GW (G0W0 from PBEsol) gives double perovskite Ba2CdWO6 (Fm-3m) a calculated minimum direct band gap of 4.788 eV.
PBEsol predicts that BaCaGeS₄ (P2₁/m) has an average ε∞ of 5.406 and a zero-frequency electronic refractive index (directional average) of 2.325.
r2SCAN predicts that La₂O₆Sr₃ (I4/mmm) has an average volume per atom of 19.3 Å3/atom.
HSE06 gives IrPt3 (I4/mmm) a DOS within ~0.2 eV of EF of 0.909 states/eV per atom and an avg. Fermi velocity vF of 4.462 10⁵ m/s.
PET-OMat-S+D3(BJ) (machine-learned potential) gives GeSe₈SiSn₂ (P1̄) a bulk modulus B of 39 GPa.
PBEsol gives AlAsGaN (P222₁) (+2% biaxial (010) strain at constant perpendicular cell length) (remark: doubtful) an electrical resistivity at 300 K of 80.1 μΩ·cm.
optB88-vdW gives AgInSe₃Zr (P2₁/m) a calculated minimum direct band gap of 0.483 eV.
LAK predicts that CuHg₅ (P4/mmm) (remark: doubtful: it includes the strain energy of another functional's geometry) has a formation energy from the elements of 0.39 eV per atom.
PBEsol gives CuAl7 (Cmmm) a dimensionless electron–phonon coupling λel-ph of 0.449 and an electron mean free path λ (300 K) of 13.41 nm.
AM05 gives SrMg2N2 (P-3m1) (+1% biaxial strain in the (0001) plane) a strain-induced change in total energy of 1.757 meV per atom and an average in-plane stress (σxx + σyy)/2 (tensile > 0) of 2.063 GPa.
HSE06 gives Hg₂MgMnTe₄ (P4̄m2) (remark: not the ground state) a lowest optical phonon frequency at Γ (imaginary shown as negative) of 23.84 cm^-1.
r²SCAN+D3(BJ)-ATM gives BaO (P63mc) (remark: without LO-TO splitting) a highest optical phonon frequency at Γ of 375 cm^-1. In the lab, BaO (Fm-3m) shows a highest zone-centre phonon of 146 cm⁻¹ (infrared TO mode).
HSE06 predicts that Cd₅PbTe₆ (R3) has a calculated density of 5.706 g/cm^3, an average nearest-neighbor distance of 2.857 Å, a cell parameter a of 8.224 Å, a unit-cell edge length c of 22.88 Å and an average distance from the Te site to its 4 nearest neighbors of 2.898 Å.
SCAN gives MgSc2CAs (P4/mmm) a DOS within ~0.2 eV of EF of 0.356 states/eV per atom.
PBEsol predicts that gallium orthoarsenate (Cmmm) (remark: doubtful) has an average ε∞ of 4.730 and a zero-frequency electronic refractive index (directional average) of 2.175.
r²SCAN+SOC predicts that Al₂Au₃PdZr₂ (P3m1) has an average volume per atom of 18.0 Å3/atom.